Computed values

BeCd₃Te₃S (Cm) (fixed BeZn₃Te₃S cell) was studied in HSE06 hybrid DFT, where its computed band gap equals 2.16 eV.
Sn₃Sb₂Se₆ (P3̄1m) was studied in DFT (PBEsol), where its computed band gap equals 0.00 eV.
PbHfO₃ (R3m) was studied in SCAN, where its computed band gap equals 3.39 eV. In experiments on PbHfO3 (perovskite, Pbam), the band gap is 3.4 eV (optical measurement).
Ca₄AsSbO (I4mm) was studied in GW (G₀W₀@PBE), where its computed band gap equals 2.25 eV.